Compound & Space group & Functional & Remark & Result & experimental value \\
\hline
ScAlCO & P63mc & derived from r2SCAN and from AFQMC on cohesion (with the RPA's size correction) & - & AFQMC cohesive energy density 0.550 eV/Å³ & - \\
antiperovskite ZnCo₃N & - & r²SCAN & not an altermagnet & current spin polarization along the optimal direction 0.00 %; maximum altermagnetic splitting ΔE_max 0.00 eV; average altermagnetic (AM) splitting of opposite-spin bands 0.000 eV & - \\
Ca2AgGe2 & C2/m & r²SCAN & - & formation enthalpy -0.61 eV/atom & - \\
orthorhombic NiLaCa & Cmcm & r²SCAN & - & net spin moment 0.00 μB/atom & - \\
α-arsenic(0001) & - & r2SCAN+rVV10 & - & surface energy γ 0.25 J m⁻² & - \\
CaMg & Pm-3m & r²SCAN & - & volume per atom 31.2 Å^3/atom & - \\
FeSbO2F2 & C2/c & PBEsol+DMFT at 600 K & - & magnetic-ion contribution to the states at the poorer edge of that gap 5 % & - \\
DyCo3NiC & P6/mmm & r²SCAN & - & shear modulus μ 76.8 GPa; Young modulus 202 GPa & - \\
cubic InBa₂SbO₆ & Fm3̄m & AFQMC on cohesion (with the RPA's size correction) & - & E_coh (AFQMC) 5.02 eV/atom; correlation fraction of the cohesive energy (E_coh^corr/E_coh) 43.2 % & - \\
Hf2N & P42/mnm & r²SCAN & - & formation enthalpy -1.35 eV/atom & - \\
Y2Ni7 & R-3m & r²SCAN & the magnetic order is undecided & net spin moment 0.19 μB/atom & saturation moment per atom = 0.06244 μB (3-layer polytype, polycrystal, 5 K, magnetisation to 9 T) \\
tetragonal InSc(101) & P4/mmm & r²SCAN & - & electron work function 3.97 eV & - \\